GGA-PBEsol gives MoRuN2 (space group P3m1) (at 15 GPa) an atomic volume of 9.5 Å³/atom.
MACE-MPA-0 (machine-learned potential) predicts that InCu7O4 (space group C2/m) (+1.2% biaxial strain in the (001) plane) has a strain energy E_s of 0.557 meV per atom and a mean in-plane stress σ_∥ (positive = tensile) of 0.519 GPa.
RPBE gives VFe5Sn2Ge2 (space group Cm) (remark: doubtful: it includes the strain energy of another functional's geometry) an E_f of -0.02 eV per atom.
AM05 predicts that In4Sb3N (space group P-43m) has an electronic DOS in a window of about ±0.2 eV centered on the Fermi energy of 0.336 states/eV per atom.
GGA-PBE gives K2PbSiTe4 (space group C2/m) (-0.75% biaxial strain in the (001) plane) a calculated bandgap of 0.00 eV.
GW (G₀W₀@PBE) gives YScAlN3 (space group P3m1) a calculated bandgap of 0.97 eV.
GGA-PBE gives HfZr2Nb2O10 (space group R-3m) an atomic volume of 10.8 Å³/atom.
GFN1-xTB (tight binding) predicts that Ga3AlP3As (space group Amm2) (+2.4% uniaxial strain along [100], other dimensions held) has a strain energy E_s of 4.612 meV per atom and a σ_uniaxial (tensile > 0) of 2.697 GPa.
r²SCAN gives RuFeIn2 (space group P4/mmm) (at 6 GPa) an electronic DOS in a window of about ±0.2 eV centered on the Fermi energy of 0.816 states/eV per atom, a mean magnitude of the group velocity on the Fermi surface of 3.102 10⁵ m/s, a near-E_F spin polarization of -53.69 % and a maximum local spin moment of 2.618 Bohr magnetons.
PET-MAD-S 1.6 (machine-learned potential) gives NbO2 (space group I4_1/amd) (+1% uniaxial strain along [110]) a strain energy E_s of 0.819 meV per atom and a σ_uniaxial (tensile > 0) of 2.203 GPa.
LDA gives MnS (space group Cmc21) (+1.5% uniaxial strain along [100], other dimensions held) a magnetization M of 0.00 μB/atom.
GGA-PBE gives InS (space group Pnnm) (+3.6% biaxial strain in the (100) plane) a cell parameter a of 4.532 Å, a b of 11.07 Å, a cell parameter along the c axis of 4.141 Å, a mass density of 4.698 g/cc, an average nearest-neighbor distance ⟨d_NN⟩ of 2.560 Å and a distance from sulfur to the closest atom in its first coordination shell of 2.560 Å. Measurements on InS (orthorhombic, Pnnm) find a = 4.451, b = 10.65, c = 3.946 Å (single crystal, 275 K, single-crystal X-ray diffraction, on the paper's own axes). Measurements on unstrained InS (orthorhombic, Pnnm) find a density of 5.2 g/cm³ (298 K).
optB88-vdW predicts that HfSSe (space group P3m1) has an atomic volume of 23.6 Å³/atom.
GGA-PBEsol gives a two-dimensional (2D) nanosheet of VSnS4 (+1% uniaxial strain in its plane, at right angles to a shortest lattice vector) an electronic DOS in a window of about ±0.2 eV centered on the Fermi energy of 0.437 states/eV per atom, a near-E_F spin polarization of 49.64 %, a maximum local spin moment of 0.692 Bohr magnetons, a strain energy E_s of 0.800 meV per atom and a uniaxial stress (tension positive) of 0.708 N/m.
r²SCAN gives Pt2Cu3Al5 (space group P4/mmm) a lowest q = 0 optical phonon frequency ν_opt (minus sign if imaginary) of 60.55 cm-1.
LAK predicts that GeSc2S2Te2 (space group Cm) (at 4 GPa) has a calculated bandgap of 0.27 eV.
BLYP predicts that Ba2SnGeF12 (space group C2/m) has an atomic volume of 16.0 Å³/atom.
PBE+D3 gives MgZn2O3 (space group P3m1) (P3m1 order with 17% unlike pairs) an atomic volume of 12.1 Å³/atom.
PET-OMat-S (machine-learned potential) gives Al2GaP2As (space group Cm) a lowest q = 0 optical phonon frequency ν_opt (minus sign if imaginary) of 74.65 cm-1.
MEAM (force field) predicts that Fe3Pd (space group Cmmm) (at 3 GPa) has an enthalpy difference with respect to the Pm-3m structure of 131.5 meV per atom.
GGA-PBE gives ordered W0.5Mo0.5Al5 (space group P312) (+6.75% shear strain between [11-20] and [1-100]) an electronic DOS in a window of about ±0.4 eV centered on the Fermi energy of 0.210 states/eV per atom and a tangential stress of 5.767 GPa.
AM05 gives Sr (space group Fm-3m) a VRH Poisson's ratio of 0.284. Experiment gives it a Poisson's ratio of 0.28 (α (A1), 298 K).
r²SCAN gives Li3Ru3PdO8 (space group R-3m) (on the lattice of Li3Fe3PdO8) (remark: doubtful: two programs disagree under PBEsol) an electronic DOS in a window of about ±0.4 eV centered on the Fermi energy of 0.282 states/eV per atom.
PET-OMat-S (machine-learned potential) gives Ti5ZrN6 (space group P-3m1) an atomic volume of 10.0 Å³/atom.
rev-vdW-DF2 gives Rb2CdHfSe4 (space group P-6m2) (+1.5% biaxial strain in the (0001) plane) a calculated bandgap of 0.00 eV.
LDA predicts that AlF3 (space group Pm-3m) (+2% biaxial strain in the (001) plane) has an atomic volume of 11.8 Å³/atom. In experiments on unstrained AlF3 (R-3c), the volume is 10.92 Å³/atom (diffraction).
TPSS predicts that La2TiCoO6 (space group Fm-3m) (at 8 GPa) has an electronic DOS in a window of about ±0.2 eV centered on the Fermi energy of 0.227 states/eV per atom, a near-E_F spin polarization of 99.98 % and a maximum local spin moment of 0.925 Bohr magnetons. Measurements on La2TiCoO6 (P21/c) at ambient pressure find an ordered moment of 2.88 μB (for Co, 1.5 K, neutron powder diffraction).
WC gives LiHgSn (space group P6_3/mmc) an electronic DOS in a window of about ±0.2 eV centered on the Fermi energy of 0.486 states/eV per atom.
GGA-PBE gives BiVO3 (space group P4mm) a mass density of 8.106 g/cc, an average nearest-neighbor distance ⟨d_NN⟩ of 2.028 Å, a cell parameter a of 4.043 Å, a cell parameter along the c axis of 3.858 Å and an average nearest-neighbor distance at the 5-coordinate V site of 1.992 Å.
PET-MAD-S 1.6 (machine-learned potential) gives KTaO3 (space group Pm-3m) an atomic volume of 12.7 Å³/atom. Experimentally, KTaO3 (Pm-3m) has a volume of 12.69 Å³/atom (298 K, diffraction).
rev-vdW-DF2 gives ScB5N6 (space group P-62m) an average electron effective mass of 0.66 m0.
GGA-PBEsol gives L12 AgPt3 an electronic DOS in a window of about ±0.2 eV centered on the Fermi energy of 0.911 states/eV per atom and a mean magnitude of the group velocity on the Fermi surface of 4.309 10⁵ m/s.